Simulation summary

- ZnO: HSEsol elastic constant C33 232 GPa, elastic constant C44 42.6 GPa, elastic constant C66 45.4 GPa [experiment: C33 = 211 GPa, C44 = 42.47 GPa, C66 = 44 GPa (hexagonal, single crystal)]
- CsDyCdSe₃ (Cmcm): r²SCAN (remark: 4f levels left out) calculated band gap 2.67 eV [experiment: band gap = 2.51 eV (single crystal, (001) face)]
- B6P (R-3m): rev-vdW-DF2 formation energy -0.30 eV/atom [experiment: formation enthalpy = -129.7 kJ/mol, or -0.19204 eV/atom (298 K, from white phosphorus; uncertainty up to 25 kcal/mol; assumed Debye temperature used, vapour equilibrium)]
- Mn7SiO12 (I41/acd): optB86b-vdW spin moment of Mn 3.89 μB
- K₃Cr₂P₃S₁₂ (P2₁/c): revPBE+D3 (remark: it relaxed far from the starting structure) spin moment of Cr 2.56 μB
- B6O (R-3m): RPBE formation energy -0.66 eV/atom
- Rb₂AgVS₄ (Fddd): r2SCAN+D3 formation energy -1.12 eV/atom
- marcasite-type OsP₂ (Pnnm): PBEsol calculated least direct gap 1.11 eV
- B27-TiB: HSEsol formation energy -0.96 eV/atom [experiment: formation enthalpy = -160.2 kJ/mol (orthorhombic, 298 K)]
- wolframite-type MnMoO₄ (P2/c): PBE0 static dielectric constant 17.2 [experiment: MnMoO4 (C2/m): static permittivity = 9.32 (polycrystal, 97% dense, microwave dielectric measurement)]
- InSb: r²SCAN lattice constant a 6.556 Å [experiment: a = 6.478 Å (300 K)]
- KB₃O₅ (P2₁/c): PBEsol lattice constant a 9.330 Å, lattice constant b 6.667 Å, lattice constant c 21.146 Å, cell angle β 94.15 degrees
- eta-TiNi3 (P63/mmc): HSE06+D3 isotropic shear modulus 124 GPa, isotropic Young's modulus 318 GPa, isotropic Poisson's ratio 0.280, elastic constant C11 422 GPa, elastic constant C12 159 GPa, elastic constant C13 138 GPa
- Cs₂ZnGe₃S₈ (P2₁/c): r2SCAN+rVV10 (remark: it relaxed far from the starting structure) volume 27.1 Å³/atom [experiment: volume = 27.55 Å³/atom (293 K, diffraction)]
- NaBaP₃O₉ (P2₁2₁2₁): r2SCANh calculated least direct gap 7.28 eV
- cubic perovskite TlMnCl₃: HSEsol spin moment of Mn 4.41 μB [experiment: TlMnCl3 (phase not stated): ordered moment = 4.7 μB (for Mn, 4.2 K, neutron diffraction)]